Calculated properties

TiCu2Al (space group No. 123) by DFT-PBEsol -> atomic volume 13.5 Å3/atom [lab value: TiCu2Al (Fm-3m): volume 13.66 Å³/atom (diffraction)]
CsPbInCl6 (space group No. 149), -0.8% strain applied along the [11-20] axis by DFT-HSE06 -> atomic volume 37.7 Å3/atom
Pb2CdSnSe4 (space group R-3m) by PET-OMat-S (machine-learned potential) -> atomic volume 27.8 Å3/atom
PbSn (space group No. 166) by DFT-r2SCAN -> atomic volume 38.7 Å3/atom
TiCoSi (space group P-62m) by DFT-HSE06 -> atomic volume 12.5 Å3/atom
MgZnPb2As4 (space group No. 82) by PBEsol+D3(BJ) -> atomic volume 27.3 Å3/atom
ordered InAs0.8Sb0.2 (space group No. 82) by WC -> atomic volume 29.9 Å3/atom
ordered Zr0.5Ti0.5Zn2 (space group No. 216), biaxially strained by +2.25% in the (001) plane by DFT-HSE06 -> atomic volume 16.6 Å3/atom
Ta3Pd (space group No. 65) by revTPSS -> atomic volume 16.8 Å3/atom
Hf3Ti2In (space group No. 65), external pressure of 1.5 GPa by DFT-PBEsol -> atomic volume 19.5 Å3/atom
HgSnCl6 (space group No. 148) by DFT-PBEsol -> atomic volume 25.0 Å3/atom
ZrRhSb (space group No. 216) by DFT (LDA) -> atomic volume 20.2 Å3/atom
ZrNiCu (space group No. 107) by DFT-r2SCAN -> atomic volume 14.8 Å3/atom
KNO3 (space group No. 59) by DFT-PBEsol -> atomic volume 13.7 Å3/atom [lab value: KNO3 (R3m): volume 15.92 Å³/atom (diffraction)]
KLiZnO2 (space group No. 156) by WC -> atomic volume 12.6 Å3/atom
MgAu2F8 (space group No. 12), biaxially strained by -1.5% in the (001) plane by rVV10 -> atomic volume 13.8 Å3/atom [lab value: unstrained MgAu2F8 (P21/c): volume 14.02 Å³/atom (diffraction)]
LuScInF7 (space group Amm2) by SevenNet-0 (machine-learned potential) -> atomic volume 15.8 Å3/atom
LiBaGaSb2 (space group No. 119) by DFT-r2SCAN -> atomic volume 28.1 Å3/atom
Si3CGe2 (space group No. 119) by HSEsol -> atomic volume 16.8 Å3/atom
RuN2 (space group Pnnm), at 3 GPa by r2SCAN-L -> atomic volume 9.0 Å3/atom
Sn2Hg2ZnS5 (space group I-4m2) by DFT-PBEsol -> atomic volume 26.2 Å3/atom
ordered Ge0.25Si0.75 (space group No. 115), external pressure of 1 GPa by DFT-PBEsol -> atomic volume 20.4 Å3/atom
Mn5Hg2S6Se (space group No. 44) by DFT-HSE06 (remark: not the ground state) -> atomic volume 24.2 Å3/atom
Pd4CuGaP (space group No. 123) by DFT-r2SCAN -> atomic volume 14.4 Å3/atom
Sc2TeSe (space group P-6m2) by SCAN -> atomic volume 23.0 Å3/atom
HfSn2O6 (space group No. 8) by DFT-r2SCAN -> atomic volume 13.0 Å3/atom
MgCu2GeTe4 (space group No. 121) by PET-OMat-S (machine-learned potential) -> atomic volume 29.2 Å3/atom
MgAgBi (space group P4/nmm) by rMS-RPBEl -> atomic volume 23.8 Å3/atom
Cs3CdH5 (space group No. 140) by DFT-r2SCAN -> atomic volume 24.8 Å3/atom
LaAgOSe (space group No. 129), -1% strain applied along the [001] axis by r2SCAN+D3(BJ)-ATM -> atomic volume 19.7 Å3/atom
Hf6Nb2MoIn3 (space group No. 65) by optPBE-vdW -> atomic volume 20.9 Å3/atom
YZrCu2Ge2 (space group No. 187) by PET-MAD-S 1.6 (machine-learned potential) -> atomic volume 17.9 Å3/atom